Computed values

r²SCAN predicts that orthorhombic Mg2PN3 (Cmc2_1) (-1% equibiaxial strain in (100)) has a V/N of 11 Å³ per atom. Experiment gives unstrained Mg2PN3 (Cmc21) a volume of 10.87 Å³/atom (diffraction).

LDA predicts that Cs2CaI4 (I4/mmm) has a V/N of 47 Å³ per atom.

HSE06 predicts that cubic Co3NiRu4 (Im-3m) (cell parameters taken from Co3NiMn4) has an electronic DOS in a window of about ±0.2 eV centered on the Fermi energy of 0.365 states/eV per atom, a spin polarization ratio near the Fermi energy of -62.50 % and a largest local magnetic moment (spin contribution) of 2.370 μB.

HSE06 gives tetragonal Sr2CaAl (P4/mmm) (remark: doubtful: it includes the strain energy of another functional's geometry) a ΔH_f of -0.1 eV atom⁻¹.

HSE06 gives orthorhombic PbSn3Se2S2 (Cmmm) a theoretical band-gap energy of 0.3 eV.

LDA predicts that BaSrSn4As4 (P2/m) has a V/N of 27 Å³ per atom.

HSE06 predicts that tetragonal Na2TlPSe4 (I-42m) (at 6 GPa) has a theoretical band-gap energy of 2.6 eV.

PBEsol predicts that triclinic ordered BaSrTiTe3.5Se0.5 (P1) (at 4 GPa) has a V/N of 30 Å³ per atom.

PET-OMat-S (machine-learned potential) gives tetragonal LiBaN (P4_2/mmc) (remark: without LO-TO splitting) a top zone-centre optical mode of 493 cm-1.

PET-OMAD-S (machine-learned potential) gives LiVTe2 (P63/mmc) (+2% biaxial strain in the (0001) plane) a V/N of 21 Å³ per atom.

r²SCAN gives cubic Ti6IrBi (Pm-3) (+0.5% equibiaxial strain in (001)) a V/N of 17 Å³ per atom.

LDA predicts that Zr2PtPdAl2 (P-6m2) has an electronic DOS in a window of about ±0.2 eV centered on the Fermi energy of 0.542 states/eV per atom.

BLYP predicts that tetragonal NiAgIn4 (P4/mmm) (at 1.5 GPa) has a V/N of 24 Å³ per atom.

HSE06 gives trigonal ordered W1.5Mo0.5AlC (P3m1) a theoretical band-gap energy of 0.0 eV.

PBEsol predicts that rhombohedral Na2ScInCl6 (R3) has a bulk modulus B of 20 GPa.

HSE06 gives orthorhombic Na5LiTePo2 (Imm2) (remark: doubtful: it includes the strain energy of another functional's geometry) an energy of mixing ΔE_mix (reference states: Na6TePo2 and Li6TePo2, both in space group Immm) of 18.38 meV/atom.